{"formula": "ordered In0.25Ga0.75P0.5Sb0.5", "sg": "P3m1", "case": "+1.5% biaxial strain in the (0001) plane", "xc": "DFT-r2SCAN", "a [Å]": 4.231, "lattice parameter c [Å]": 13.67, "ρ [g cm⁻³]": 4.932, "average distance from each atom to its closest neighbor [Å]": 2.530, "smallest first-neighbour distance of indium [Å]": 2.576, "longest center-to-vertex distance in the In coordination polyhedron [Å]": 2.584}
{"formula": "ordered ZnS0.25Se0.75", "sg": "P-4m2", "xc": "DFT-r2SCAN", "minimum optical phonon frequency ω_min at the Γ point (imaginary modes negative) [cm-1]": 62.60, "lattice thermal conductivity at room temperature, averaged over x, y and z [W/mK]": 15.48, "300 K lattice thermal conductivity (LTC) transverse to the c axis [W/mK]": 16.41, "c-axis component of the lattice thermal conductivity tensor at room temperature [W/mK]": 13.62, "mean phonon thermal conductivity κph at room temperature, excluding phonon-isotope scattering [W/mK]": 16.19}
{"formula": "TbFCl2", "sg": "C2/c", "xc": "DFT-PBEsol", "maximum atom-resolved spin moment [Bohr magnetons]": 5.798}
{"formula": "Cd2Zn4S3Se3", "sg": "P3m1", "case": "+1% biaxial strain in the (10-10) plane, other dimensions held", "xc": "DFT-r2SCAN", "strain energy [meV atom⁻¹]": 2.135, "mean in-plane stress σ∥ (positive = tensile) [GPa]": 1.452}
{"formula": "CrB-type SrSi", "sg": "Cmcm", "experimental value": "density = 3.47 g/cm³ (CrB type (CaSi isotype), single crystal, X-ray density), a = 4.826, b = 11.337, c = 4.052 Å (on the paper's own axes)", "xc": "DFT-r2SCAN", "ρ [g cm⁻³]": 3.470, "average distance from each atom to its closest neighbor [Å]": 2.876, "a [Å]": 4.829, "cell length b [Å]": 11.32, "lattice parameter c [Å]": 4.053, "avg. NN distance at the Sr site (7 neighbors) [Å]": 3.297}
{"formula": "Cu2FeCl4", "sg": "I-42m", "xc": "LDA+U", "magnetization M [μ_B/atom]": 0.00}
{"formula": "ZnCd2", "sg": "Fm-3m", "xc": "PET-OMat-S (machine-learned potential)", "V/N [Å3/atom]": 22.7}
{"formula": "Ca6HfO8", "sg": "Fm-3m", "xc": "HSE06+BSE", "refractive index at λ = 589 nm from the Bethe–Salpeter equation": 1.940}